LiI (lithium iodide) (space group Fm-3m), 2 GPa by r²SCAN -> calculated minimum direct energy gap 5.595 eV; vs expt.: LiI (rock salt, Fm-3m) at ambient pressure: band gap = 6.1 eV (mostly low-temperature values)
tetragonal SiS2 (space group I-42d), -1.5% biaxial strain in the (001) plane by GGA-PBEsol -> c33 51.93 GPa, c44 34.66 GPa, strain energy Es 0.665 meV per atom, mean biaxial stress (tension positive) -0.315 GPa, ν (Hill average) 0.217, polycrystalline longitudinal sound velocity 4.782 km s⁻¹
BaMg3S4 (barium magnesium sulfide) (space group Pm-3m) by GGA-PBEsol -> heat of formation -1.3 eV/atom
Ag-Cu-Ru compound Ag2CuRu (space group P3m1), at the lattice parameters of Ag2CuAl by GGA-PBEsol (remark: doubtful) -> highest spin moment of any atom 0.442 Bohr magnetons
Ta3NbC4 (space group Pm-3m) by GGA-PBE -> mean atomic volume 11 Å³ per atom
B1 NaF by PET-OMAD-S (machine-learned potential) (remark: without LO-TO splitting) -> top zone-centre optical mode 236 1/cm; vs expt.: highest zone-centre phonon = 250.5 cm⁻¹
zinc-blende ZnTe, biaxially strained by +3% in the (001) plane by HSE -> calculated minimum direct energy gap 1.994 eV; vs expt.: unstrained ZnTe (F-43m): band gap = 2.3 eV (bulk)
NaCl-type CaTe by GGA-PBE (remark: without LO-TO splitting) -> top zone-centre optical mode 150 1/cm
HfMoN (hafnium molybdenum nitride) (space group P3m1) by PW91 -> mean atomic volume 14 Å³ per atom
ordered In0.25Ga0.75Sb (space group P-4m2) by LDA -> min. optical phonon freq. at Γ (imag. as negative) 40.05 1/cm
wurtzite BP (space group P6_3mc) by HSE06@PBE -> calculated minimum direct energy gap 3.598 eV; vs expt.: BP (F-43m): smallest direct gap = 4.25 eV (film, photo- and electroreflectance)
Ni3Si (nickel silicide) (space group Pm-3m), +1.6% [111] uniaxial strain by GGA-PBE -> mean atomic volume 11 Å³ per atom